PBE+D3(BJ) predicts that Br<sub>2</sub>N<sub>2</sub>VY [R3m] (external pressure of 1 GPa) has a relative change in volume ΔV/V<sub>0</sub> of -2.282 %.

r2SCAN gives RbBiO<sub>2</sub> (rubidium bismuth oxide) [C2/c] a lowest zone-centre optic mode frequency (negative when imaginary) of 59.09 1/cm.

PBE gives silver aluminium telluride [P-3m1] (+1.5% (0001) biaxial strain) a lowest zone-centre optic mode frequency (negative when imaginary) of 41.19 1/cm.

PBEsol gives Mg<sub>2</sub>Sb (magnesium antimonide) [Fm-3m] a D(E) averaged from about 0.2 eV below to about 0.2 eV above E<sub>F</sub> of 0.664 states/eV per atom and a Fermi-surface average of v<sub>F</sub> of 7.729 10⁵ m/s.

PBE gives MgTlH<sub>3</sub> (magnesium thallium hydride) [Pm-3m] (+1% (110) biaxial strain) a lowest zone-centre optic mode frequency (negative when imaginary) of 65.60 1/cm and a ⟨ε<sub>∞</sub>⟩ of 6.940.

PBEsol gives Pb4SnS4Te [R3m] (+1.5% uniaxial strain along [010]) an E(ε) − E(0) of 1.151 meV atom⁻¹ and a uniaxial stress (tension positive) of 0.913 GPa.

PBE predicts that rubidium hexafluoronickelate(IV) [Fm-3m] has a total (electronic + ionic) dielectric constant of 5.4.

SevenNet-0 (machine-learned potential) predicts that Ge<sub>2</sub>SnTe<sub>3</sub> [I4/mmm] has a mean atomic volume of 29.0 Å³/atom.

Experiment gives InNbO4 (P2/c) a volume of 11.96 Å³/atom (diffraction). PBE gives indium niobate [I-4m2] a mean atomic volume of 14.5 Å³/atom.

rSCAN predicts that CSiV<sub>2</sub> [R-3m] (+2.25% (0001) biaxial strain) has a Fermi-surface average of v<sub>F</sub> of 3.018 10⁵ m/s.

rVV10 predicts that Mo<sub>2</sub>Se<sub>7</sub>TeW<sub>2</sub> [Cm] has a hole effective mass (harmonic mean over directions) of 1.046 m_e.

PET-OMat-S (machine-learned potential) gives rock salt titanium mononitride [Fm-3m] (+1.5% (110) biaxial strain) (remark: without LO-TO splitting) a highest optical phonon frequency at Γ of 483 1/cm.

PBEsol gives Al<sub>3</sub>B<sub>2</sub>N<sub>6</sub>Y [P3m1] a ρ<sub>calc</sub> of 3.657 g cm⁻³, an average nearest-neighbour interatomic distance of 1.850 angstrom, a lattice parameter a of 2.799 angstrom, a c-axis length of 18.44 angstrom and a ⟨d⟩ from the B site to its 6 NNs of 2.207 angstrom.

Experiment gives In2O3 (Ia-3) a band gap of 2.62 eV (single crystal, indirect forbidden transition, optical absorption). PBE gives In2O3 [R3m] a calculated bandgap of 0.51 eV.

PBE predicts that a sheet of BiSb5Te9 (+0.5% uniaxial strain along a shortest lattice vector) has a hole effective mass (harmonic mean over directions) of 0.595 m_e, an E(ε) − E(0) of 0.137 meV atom⁻¹ and a σ<sub>2D</sub> (uniaxial, tensile positive) of 0.271 N/m.

GLLB-SC gives Ge<sub>3</sub>S<sub>2</sub>Se<sub>2</sub>Sn [Pm] an electron effective mass of 0.40 m_e.